Calculated properties

In experiments on Rb2NaCrF6 (Fm-3m), the volume is 14.91 Å³/atom (diffraction). r²SCAN+U gives Rb2NaCrF6 in Fm-3m a volume of 15 Å³/atom.
r²SCAN+rVV10 gives AlSiS in No. 166 a volume of 21 Å³/atom.
r2SCAN gives Cu3Au-type Mn3Ge a volume of 14 Å³/atom.
r²SCAN+rVV10 predicts that In3AsS3 in No. 8 has a volume of 27 Å³/atom.
When Mo8P5 (Pm) is measured, the volume is 14.29 Å³/atom (diffraction). r2SCAN gives Mo8P5 in Pm a volume of 14 Å³/atom.
r2SCAN predicts that Cu2HgSnTeS3 in No. 8 has a volume of 23 Å³/atom.
r²SCAN+rVV10 gives Ag2BeSnSe4 in No. 121 a volume of 24 Å³/atom.
In the lab, Ca2Ga2SiO6(OH)2 (I-4) shows a volume of 11.89 Å³/atom (diffraction). r2SCAN gives Ca2Ga2SiO6(OH)2 in I-42m a volume of 12 Å³/atom.